First-principles data

half-Heusler BiPtLu by DFT (PBEsol) => density 13.50 g/cm³, mean distance to the nearest neighbour 2.849 Å, lattice constant a 6.579 Å, mean distance from the Lu site to its 4 nearest neighbours 2.849 Å [experiment: a = 6.58 Å (half-Heusler (MgAgAs type), single crystal, X-ray diffraction)]
Cu2O in Pn-3m by r2SCAN meta-GGA => volume 12.8 Å³ per atom [experiment: volume 12.97 Å³/atom (diffraction)]
GaCuF₄ in No. 65 by DFT (PBEsol) => formation energy -1.96 eV per atom
titania (TiO₂) in No. 62, applied [100]–[010] shear of +2.25% by PBEsol+U => computed band gap 3.48 eV [experiment: unstrained TiO2 (anatase, I41/amd): band gap 3.2 eV]
WTi3Se2Te6 in P3m1 by DFT (PBE) => density of states within about 0.4 eV of the Fermi level 0.561 states/eV per atom
NiMgO₂ in No. 12, -0.75% (001) biaxial strain by DFT (PBE) (remark: doubtful) => longest distance from Mg to its first shell of neighbours 2.143 Å, strain normal to the (001) plane 0.511 %
LaZnKH₆ in No. 156 by MACE-MPA-0 (machine-learned potential) => lowest optical phonon at the zone centre (negative if imaginary) 113.2 cm⁻¹
PtCoFeMn in No. 25 by SCAN => computed band gap 0.00 eV
Mo₃WN₄ in No. 187 by PET-MAD-S 1.6 (machine-learned potential) => shear modulus (Hill average) 158.2 GPa, Young's modulus (Hill average) 398.3 GPa, elastic constant C11 458.8 GPa, elastic constant C12 196.8 GPa, elastic constant C13 154.0 GPa, elastic constant C33 549.7 GPa
FeB-type NiY, -0.8% (001) biaxial strain by rSCAN => density of states within about 0.2 eV of the Fermi level 0.695 states/eV per atom
V₂SrP₄O₁₄ in No. 2, ε_[010] = +1.5%, uniaxial by r2SCAN meta-GGA => largest spin moment on one atom 1.866 μB
PbSO3 in P21/m by WC (remark: doubtful: it includes the strain energy of another functional's geometry) => formation energy -1.33 eV per atom [experiment: PbSO3 (phase not stated): formation enthalpy -669.9 kJ/mol, or -1.389 eV/atom (298 K)]
TiSnBa₂O₆ in No. 123, +1% (110) biaxial strain by r2SCAN meta-GGA (remark: doubtful) => hole mass (harmonic mean over directions) 1.429 m_e
Pd₂GeSi in No. 26 by revTPSS (remark: doubtful) => density of states within about 0.2 eV of the Fermi level 0.243 states/eV per atom
GaScMgO₄ in No. 160, ε_[0001] = +4.5%, uniaxial by optB86b-vdW => mean electron effective mass 0.41 electron masses
BiNaCs₂F₆ in No. 123 by DFT (PBEsol) (remark: without LO-TO splitting) => highest zone-center phonon frequency 421 cm⁻¹
MoZrTi₂C₄ in No. 12 by PET-OMat-S (machine-learned potential) => bulk modulus 257 GPa
Cu₂CoTi in No. 47, +1.5% strain along the [100] axis, no transverse cell relaxation by DFT (PBE) => mean distance to the nearest neighbour 2.404 Å, shortest distance from Co to its first shell of neighbours 2.449 Å, longest distance from Co to its first shell of neighbours 2.646 Å
Sc₂SeTe₂ in No. 8 by PBE+D3(BJ) => volume 24.0 Å³ per atom
SnSrLi₂S₄ in No. 121, +2.4% strain along the [100] axis, no transverse cell relaxation by PBE+D3(BJ) => computed band gap 2.29 eV [experiment: unstrained SnSrLi2S4 (tetragonal, I-42m): band gap 3.1 eV]
ice VIII (water), -1% (001) biaxial strain by revPBE+D3 => volume 5.6 Å³ per atom [experiment: unstrained H2O (I41/amd): volume 6.20 Å³/atom (diffraction)]
CoP4 in Immm by DFT-LDA => volume 14.0 Å³ per atom
2H-WSe2 in P63/mmc, at 4 GPa by rev-vdW-DF2 (remark: without LO-TO splitting) => highest zone-center phonon frequency 309 cm⁻¹ [experiment: WSe2 (P63/mmc) at ambient pressure: highest zone-centre phonon 310 cm⁻¹ (resonant Raman scattering)]
TaAs in I41md by DFT (PBE) => volume 17.8 Å³ per atom